VMo7 in P4/mmm, Cr-for-Mo substitution (site 2 of 4), on 1 of 28 sublattice sites
functional: DFT (r2SCAN)
density of states within about 0.4 eV of the Fermi level: 0.533 states/eV per atom

SrMn2Sb2 in P-3m1
functional: DFT (r2SCAN)
lattice constant a: 4.587 Å
lattice constant c: 7.755 Å
experiment: a = 4.589, c = 7.753 Å (trigonal CaAl2Si2-type, 300 K, hexagonal setting, powder XRD)

Be3CuSe2Te2 in C2
functional: DFT-PBEsol
formation energy: -0.38 eV per atom

chalcopyrite ZnGeAs2 in I-42d, Pb-for-Ge substitution, on 1 of 10 sublattice sites
functional: DFT (LDA)
calculated gap between filled and empty levels: 0.073 eV